Simulation summary

Measurements on InI (Cmcm) at ambient pressure find a volume of 37.35 Å³/atom (diffraction). Within SevenNet-0 (machine-learned potential), InI [No. 63] (pressure: 1.5 GPa) is found to have a volume of 35 Å³ per atom. MnPt2Ni9 [No. 164] was studied in PBEsol, where its volume equals 11 Å³ per atom. In the lab, SiS2 (I-42d) shows a volume of 21.34 Å³/atom (diffraction). SiS2 [No. 152] was studied in LDA, where its volume equals 20 Å³ per atom. Within rSCAN, Ag2Cu2Al [R3m] (+2.4% uniaxial strain along [0001]) (remark: doubtful: the k-mesh, or the interpolation on it, may be too coarse) is found to have a density of states within about 0.2 eV of the Fermi level of 0.268 states/eV per atom.